According to HSE06@PBE, CaLa2S4 (I-42d) has a calculated VBM–CBM gap of 3.11 eV. Measurements on CaLa2S4 (Th3P4 type, I-43d) find a band gap of 2.7 eV (powder).

At the GW (G0W0 from PBE) level, ordered Sn0.5Ge0.5O2 (Cmmm) shows a calculated VBM–CBM gap of 2.70 eV.

At the DFT-r2SCAN level, MgZnSiO4 (Imma) shows a calculated VBM–CBM gap of 3.95 eV.

According to PBE0@PBE, HfS2 (Fd-3m) (biaxial ε_∥ = -1%, (111) plane) has a calculated VBM–CBM gap of 2.14 eV. As measured, unstrained HfS2 (C6) has a band gap of 1.96 eV (indirect).

At the HSE06@PBE level, Na2BaMgP2O8 (P-3) (biaxial ε_∥ = -2.25%, (0001) plane) shows a calculated VBM–CBM gap of 6.98 eV.

According to DFT (LDA), MgSnN2 (Pna21) has a calculated VBM–CBM gap of 1.14 eV. In experiments on MgSnN2 (alloy, Fm-3m), the band gap is 2.3 eV.

At the HSE06@PBE level, Li2TaNbO6 (R-3) shows a calculated VBM–CBM gap of 4.74 eV.

According to LAK, GeO2 (Ima2) has a calculated VBM–CBM gap of 4.47 eV. When GeO2 (amorphous) is measured, the optical gap is 5.6 eV (absorption edge, fused glass).

According to PBE+D3(BJ), Sb2STe2 (P3m1) (biaxial ε_∥ = -2.4%, (0001) plane) has a calculated VBM–CBM gap of 0.00 eV.

At the rVV10 level, ReAsBr (P-6m2) shows a calculated VBM–CBM gap of 0.00 eV.

According to DFT-PBE, L12 Fe3Pt (Pm-3m) (+2% (001) biaxial strain, out-of-plane dimension fixed) has a calculated VBM–CBM gap of 0.00 eV.

At the HSEsol level, PbAl2HfO6 (P4/mmm) shows a calculated VBM–CBM gap of 3.20 eV.

At the DFT-PBEsol level, MnPtNiIn (F-43m) shows a calculated VBM–CBM gap of 0.00 eV.

At the HSE06@PBE level, ordered ZnS0.5Se0.5 (R3m) shows a calculated VBM–CBM gap of 2.35 eV.

According to PBE+SOC, WGe2 (I4/mmm) (biaxial ε_∥ = +0.5%, (100) plane) has a calculated VBM–CBM gap of 0.00 eV.

According to LDA (VWN), WZrS2Te2 (P-6m2) has a calculated VBM–CBM gap of 0.00 eV.